crystal	symmetry	case	measured	functional	remark	result
rhombohedral thallium(I) oxide	No. 166	neutral V_Tl defect (site 2 of 2), 24-atom cell	-	mTASK	-	total spin magnetic moment of the cell 1.009 μB; highest spin moment of any atom 0.187 μB
hcp Al	P63/mmc	Nb substituting for Al, 5.56% Nb	-	DFT-PBEsol	doubtful: the k-mesh, or the interpolation on it, may be too coarse	DOS within ~0.4 eV of EF 0.432 states/eV per atom
tetragonal silver copper titanium sulfide (Ag2Cu2TiS4)	No. 121	Sc_Ti defect, 1 in 4	-	DFT-r2SCAN	-	a-axis lattice constant 5.555 Å; unit-cell parameter c 11.70 Å; avg. dopant–NN distance (4 neighbors) 2.392 Å; per-atom volume change ΔV/V0 1.095 %
tetragonal francium lithium tungsten oxide (FrLiWO4)	No. 82	neutral Li_W defect, 28-atom cell, from the pure elements	-	DFT-PBEsol	-	ΔEf 13.50 eV
LaCuO3	Ama2	-	LaCuO3 (P4/mmm): volume = 11.59 Å³/atom (diffraction)	DFT-r2SCAN	-	mean atomic volume 13.9 Å³ per atom
monoclinic tin germanide (SnGe7)	No. 12	neutral Ge_i defect, 32-atom cell	-	DFT-r2SCAN	-	DOS within ~0.4 eV of EF 0.132 states/eV per atom
hexagonal hafnium indium nitride (Hf4InN3)	No. 194	-	-	HSE12s	-	DOS within ~0.4 eV of EF 0.200 states/eV per atom
monoclinic zirconium titanium vanadium nitride (Zr2TiV3N8)	No. 8	-	-	DFT-r2SCAN	-	calculated band gap 0.00 eV
rhombohedral Bi2SbTe	No. 166	(10-10) slab, 8.0 Å film	-	DFT-PBEsol	-	work function Φ 4.33 eV
Ni2SeS3	P-3m1	-	-	DFT (LDA)	-	DOS within ~0.4 eV of EF 0.453 states/eV per atom
hexagonal intermetallic HfRuGa	No. 189	-	-	DFT-r2SCAN	-	enthalpy of formation -0.71 eV atom⁻¹
orthorhombic intermetallic TiNb2WAl12	No. 35	neutral Nb_Al defect (next to 8 Al, 1 Nb, 1 Ti and 2 W), 48-atom cell	-	DFT-r2SCAN	-	DOS within ~0.4 eV of EF 0.247 states/eV per atom
trigonal RbLiGeF6	No. 149	(11-20) slab, 10.4 Å film	-	HISS+SOC	-	EA 2.55 eV
Mg5Cu	P-62m	(10-10) surface, 9.2 Å film	-	DFT-PBEsol	-	E_surf 0.86 J/m²
tetragonal lanthanum tin oxide (LaSnO)	No. 129	-	-	MS-PBEl	-	DOS within ~0.2 eV of EF 0.243 states/eV per atom
triclinic iridium bismuth oxide (IrBiO4)	No. 2	neutral V_Ir defect, 36-atom cell, from the pure elements	-	optPBE-vdW	doubtful: it includes the strain energy of another functional's geometry	ΔEf 5.53 eV
orthorhombic tantalum molybdenum rhenium selenide (TaMo2ReSe8)	No. 25	neutral V_Mo defect (site 1 of 2), 24-atom cell	-	rVV10	doubtful	total spin magnetic moment of the cell 0.000 μB
MgCe2Ni2	P4/mbm	(100) surface, 11.2 Å film	-	DFT-PBEsol	-	magnetic moment per atom 0.16 μB per atom
rhombohedral cadmium mercury selenide (Cd2HgSe3)	No. 146	neutral Cd_Hg defect (site 2 of 2), 24-atom cell, from the pure elements	-	DFT-PBEsol	-	ΔEf -0.74 eV
Hf3ZrCo2	Pmc21	Ni substituting for Co (next to 5 Hf and 2 Zr), 1 in 8	-	DFT-r2SCAN	-	energy of substitution -0.31 eV
Cs2UO4	I4/mmm	(100) surface, 10.9 Å film	-	PBEsol+U	-	E_surf 0.49 J/m²
monoclinic Al3PAs2	No. 6	Te_P defect (site 1 of 2), 1 in 8	-	TM	doubtful: it includes the strain energy of another functional's geometry	energy of substitution 1.22 eV
rhombohedral ZrSHCl	No. 160	two-dimensional crystal, 1 layer	-	DFT (LDA)	-	directionally averaged hole effective mass (harmonic mean) 0.640 m_0
intermetallic Ni2AuCu8	-	slab model of the (001) surface, about 11 Å thick (on the ordered crystal's own axes)	-	BLYP	-	DOS within ~0.2 eV of EF 0.444 states/eV per atom